First-principles data

MgZn3S2Te2 (space group C2), -0.8% uniaxial strain along [100]
functional: r2SCAN
remark: without LO-TO splitting
maximum zone-center phonon frequency (no LO-TO splitting): 350 1/cm

PbLa2SnO6 (space group R3)
functional: MACE-MPA-0+D3(BJ) (machine-learned potential)
remark: without LO-TO splitting
maximum zone-center phonon frequency (no LO-TO splitting): 541 1/cm

SrAg4Sb2 (space group R-3m), +3% uniaxial strain along [11-20], other dimensions held
functional: PBEsol
remark: without LO-TO splitting
maximum zone-center phonon frequency (no LO-TO splitting): 143 1/cm

YVO4 (space group P4/nbm)
functional: r2SCAN
remark: without LO-TO splitting
maximum zone-center phonon frequency (no LO-TO splitting): 818 1/cm
experiment: YVO4 (I41/amd): highest zone-centre phonon = 892 cm⁻¹ (Raman scattering)

BaPdLiGa (space group R3m)
functional: PBEsol
remark: without LO-TO splitting
maximum zone-center phonon frequency (no LO-TO splitting): 372 1/cm

CuGa2AsSe2 (space group I-4m2)
functional: PET-MAD-S 1.6 (machine-learned potential)
remark: without LO-TO splitting
maximum zone-center phonon frequency (no LO-TO splitting): 263 1/cm

Al4PAs2Sb (space group I-42m), +3% uniaxial strain along [100]
functional: PBEsol
remark: without LO-TO splitting
maximum zone-center phonon frequency (no LO-TO splitting): 401 1/cm

FeSi2 (space group P4/mmm), -2% uniaxial strain along [001]
functional: PET-OMat-S (machine-learned potential)
remark: without LO-TO splitting
maximum zone-center phonon frequency (no LO-TO splitting): 559 1/cm

MgGa2TiO6 (space group R3)
functional: HSE06
remark: without LO-TO splitting
maximum zone-center phonon frequency (no LO-TO splitting): 715 1/cm

KNaPH (space group P3m1)
functional: MACE-MPA-0 (machine-learned potential)
remark: without LO-TO splitting
maximum zone-center phonon frequency (no LO-TO splitting): 1983 1/cm

YScIn2N4 (space group C2/m), +2.4% biaxial strain in the (001) plane
functional: r2SCAN
remark: without LO-TO splitting
maximum zone-center phonon frequency (no LO-TO splitting): 599 1/cm

AlB2N3 (space group Cmc21), +3% biaxial strain in the (001) plane
functional: PBEsol
remark: without LO-TO splitting
maximum zone-center phonon frequency (no LO-TO splitting): 1044 1/cm

RuP4 (space group P21/c), on the lattice of CdP4
functional: PBEsol
remark: without LO-TO splitting
maximum zone-center phonon frequency (no LO-TO splitting): 371 1/cm

AgPS (space group Pnma), +2.4% biaxial strain in the (001) plane
functional: r2SCAN
remark: without LO-TO splitting
maximum zone-center phonon frequency (no LO-TO splitting): 515 1/cm

KBrCl2 (space group P63/mmc)
functional: PET-MAD-S 1.6 (machine-learned potential)
remark: without LO-TO splitting
maximum zone-center phonon frequency (no LO-TO splitting): 275 1/cm

chalcopyrite ZnGeP2 (space group I-42d), +2.25% shear strain between [100] and [001]
functional: r2SCAN
remark: without LO-TO splitting
maximum zone-center phonon frequency (no LO-TO splitting): 395 1/cm
experiment: unstrained ZnGeP2 (I-42d): highest zone-centre phonon = 399 cm⁻¹ (optical phonon spectroscopy)